Computed values

Q: What does DFT (r2SCAN) give for InGa2Sb3 (Cc)?
A: The computed EP at the smallest direct gap is 17.57 eV.

Experiment gives RbBiS2 (R-3m) a band gap of 1.36 eV (300 K, thermal gap).
Task: estimate the hybrid DFT (HSE06) result for RbBiS2 (R-3m, rhombohedral).
Answer: computed band-gap energy 2.06 eV

Task: estimate the Boltzmann equation in r²SCAN+U result for SnV6O12 (P-1, triclinic) (temperature: 300) (remark: without scattering by spins).
Answer: κl,avg at T = 300 K from r²SCAN+U 4.70 W m-1 K-1, lowest directional κL at 300 K (r2SCAN+U, phonon BTE) 4.05 W m-1 K-1 and r2SCAN+U Boltzmann-transport phonon thermal conductivity anisotropy factor (highest/lowest direction) at T = 300 K 1.28

Q: What does Boltzmann equation in PET-OMat, on a structure that the potential relaxed and DFT didn't give for Y3MoO6 (Ia-3) (temperature: 300) (remark: without scattering by spins)?
A: The Tr(κL)/3 at 300 K (BTE, ML interatomic potential) is 14.03 W m-1 K-1, the lattice contribution to the thermal conductivity at 300 K, maximum over all directions (Boltzmann transport, machine-learnt potential) is 14.03 W m-1 K-1, the Boltzmann-transport lattice thermal conductivity κl along the poorest-conducting direction at 300 K from a machine-learned force field is 14.03 W m-1 K-1, the κL,max/κL,min at 300 K (MLIP, BTE) is 1.00, the average isotopically pure lattice thermal conductivity at 300 K (BTE, machine-learning potential) is 14.13 W m-1 K-1 and the a-axis lattice thermal conductivity at 300 K (BTE, machine-learned potential) is 14.03 W m-1 K-1.